First-principles data

According to DFT (r2SCAN), Na6ZnSn2 (C2/m) has a density of states within about 0.4 eV of the Fermi level of 0.102 states/eV per atom.
According to MS2, a neutral interstitial Cu atom (Cu_i) in GaF3 (gallium fluoride) (#167) (supercell of 32 atoms, under fluorine-rich conditions) (remark: doubtful: it includes the strain energy of another functional's geometry) has a formation energy of 3.43 eV.
At the DFT (PBE) level, a sheet of TaSe2 (tantalum diselenide) (#12) (number of layers: 1) (remark: doubtful: it includes the strain energy of another functional's geometry) shows a formation energy of -0.81 eV per atom.
According to DFT (PBE), Co3NiAl4 (Im-3m) has a calculated band gap of 0.00 eV.
At the DFT (LDA) level, the (100) surface of BaBiO2Cl (Cmcm) (11.6 Å film) shows a calculated band gap of 1.81 eV. Experiment gives bulk BaBiO2Cl (Cmcm) a band gap of 3.71 eV (powder, UV-vis diffuse reflectance).
According to revPBE, the (111) face of fluorite-type cobalt disilicide (#225) (15.3 Å slab) (remark: doubtful: it includes the strain energy of another functional's geometry) has a surface energy of 1.41 J/m².
According to rev-vdW-DF2, S-site As (As_S) (site 3 of 7) in ordered SnS1.75Se0.25 (#8) (doped with 14.3% arsenic) has a calculated gap between filled and empty levels of 0.000 eV.
At the vdW-DF-cx level, ordered Rb0.25Na0.75MgF3 (#229) (remark: doubtful: it includes the strain energy of another functional's geometry) shows an energy of mixing from RbMgF3 and NaMgF3 in the Pm-3m structure of 4.322 meV/atom.
According to hybrid DFT (HSE06), the (11-20) face of wurtzite aluminum arsenide (4.0 Å slab) has an electron affinity of 3.44 eV. Measurements on AlAs (zincblende, F-43m) find an electron affinity of 3.5 eV (298 K).
According to DFT (PBEsol), the (11-20) face of CrMnTe2 (#160) (6.6 Å slab) has a density of states within about 0.2 eV of the Fermi level of 0.498 states/eV per atom, a spin polarisation near the Fermi level of 86.99 % and a largest spin moment on one atom of 4.587 μB.
According to HSE06@PBE, the (001) surface of Ag2CO3 (P21/m) (5.0 Å film) has an electron affinity of 4.03 eV.
At the rSCAN level, the (11-20) surface of wurtzite HgS (P63mc) (10.4 Å film) (remark: doubtful: the cells may differ in a second way, such as a distortion that only some of them made, so their differences needn't come from the stated change) shows an electron affinity of 4.26 eV.
At the DFT (PBEsol) level, the (11-20) surface of MnCo (P-6m2) (6.1 Å film) (remark: doubtful) shows a density of states within about 0.2 eV of the Fermi level of 1.479 states/eV per atom, a spin polarisation near the Fermi level of -9.36 % and a largest spin moment on one atom of 3.228 μB.
At the DFT (PBE) level, the (110) surface of zinc-blende GaAs (F-43m) (22.0 Å film) shows a calculated band gap of 0.80 eV. Experimentally, bulk GaAs (zincblende, F-43m) has a band gap of 1.43 eV.
At the DFT (PBEsol) level, a neutral Cl-site vacancy (V_Cl) in PbCl2 (lead chloride) (#225) (simulation box of 24 atoms) (remark: doubtful) shows a net spin moment of the cell of 0.481 μB and a largest spin moment on one atom of 0.021 μB.
At the DFT (PBEsol) level, ordered GaP0.5As0.25Sb0.25 (#156) shows a calculated gap between filled and empty levels of 0.000 eV.